Task: estimate the r²SCAN result for a (010) slab of BeSiO3 (Aem2).
Answer: VBM depth below vacuum 7.9 eV

Task: estimate the r2SCAN+rVV10 result for a (100) slab of zircon-type HoVO4 (remark: 4f levels left out).
Answer: VBM depth below vacuum 7.6 eV

Task: estimate the r2SCAN+rVV10 result for a (100) slab of Ag3CuSi2Te6 (P-1).
Answer: VBM depth below vacuum 4.9 eV

Q: What does r2SCAN+rVV10 give for the (0001) surface of TlLuTe2 (R-3m)?
A: The VBM depth below vacuum is 3.7 eV.

Q: What does r²SCAN give for the (01-12) surface of K4PtHf4O12 (P-3m1)?
A: The VBM depth below vacuum is 4.5 eV.

Task: estimate the r2SCAN+rVV10 result for a (01-11) slab of K3NaMo2O8 (P-3m1).
Answer: VBM depth below vacuum 5.5 eV

Q: What does r²SCAN give for a (100) slab of Bi3S4Cl (C2/m)?
A: The VBM depth below vacuum is 6.2 eV.

Q: What does r²SCAN give for the (100) surface of IrSbTe (P213)?
A: The VBM depth below vacuum is 5.0 eV.

Task: estimate the r2SCAN+D4 result for a (0001) slab of GeSe (R-3m).
Answer: VBM depth below vacuum 4.6 eV
Experimentally, GeSe (orthorhombic (GeS-type, Pnma)) has an ionisation energy of 5.47 eV (photoemission).

Q: What does r²SCAN give for the (10-10) surface of 2H-AuAlO2 (P63/mmc)?
A: The VBM depth below vacuum is 4.8 eV.

Task: estimate the r²SCAN result for the (0001) surface of HfAl4C4 (R-3m).
Answer: VBM depth below vacuum 3.9 eV

Task: estimate the r²SCAN result for the (310) surface of In18O19 (Imm2).
Answer: VBM depth below vacuum 5.5 eV

Q: What does r²SCAN give for the (121) surface of Na2BiSbSe4 (P21/m)?
A: The VBM depth below vacuum is 4.9 eV.

Task: estimate the r²SCAN result for a (110) slab of Rb4Hf4Ge3O16 (Pba2).
Answer: VBM depth below vacuum 4.3 eV

Q: What does r²SCAN give for a (01-12) slab of LaAuO2 (R-3m)?
A: The VBM depth below vacuum is 4.8 eV.

Q: What does r2SCAN+D4 give for a (0001) slab of GaSiS (R-3m)?
A: The VBM depth below vacuum is 5.6 eV.